Calculated properties

vacancy-ordered double perovskite Cs2SnBr6 (Fm-3m) / HSEsol / E_f: -1.38 eV/atom
Fe2MnGa (Fm-3m) / AM05 / E_f: -0.11 eV/atom
intermetallic Hf2Au (I4/mmm, tetragonal) / revTPSS / E_f: -0.43 eV/atom
rhenium silicide ReSi (P213, cubic) / rVV10 / E_f: -0.17 eV/atom; vs measured: formation enthalpy -10.2 kcal/mol, or -0.221 eV/atom (cubic)
D022 NbAl3 (I4/mmm, tetragonal) / PBE+D3 / E_f: -0.44 eV/atom
Ti2GeC MAX phase (P63/mmc) / DFT (LDA) / E_f: -0.92 eV/atom
alpha-BeH2 (Ibam) / BEEF-vdW / E_f: -0.05 eV/atom; vs measured: BeH2 (phase not stated): formation enthalpy -4.6 kcal/mol (298.15 K)
rock-salt HoN / BLYP / E_f: -1.73 eV/atom; vs measured: formation enthalpy -356 kJ/mol (rock salt)
Na2MnGe2Se6 (I4/mcm, tetragonal) / BEEF-vdW / E_f: -0.61 eV/atom
BiPS4 (Ibca, orthorhombic) / BEEF-vdW / E_f: -0.32 eV/atom
orthorhombic Cr7C3 / B3LYP / E_f: 0.28 eV/atom; vs measured: formation enthalpy -149.2 kJ/mol, or -0.1546 eV/atom (298 K, adiabatic oxygen combustion calorimetry)
grossular (Ca3Al2Si3O12) / BLYP / E_f: -3.13 eV/atom; vs measured: formation enthalpy -1587.8 kcal/mol (grossular, 298 K)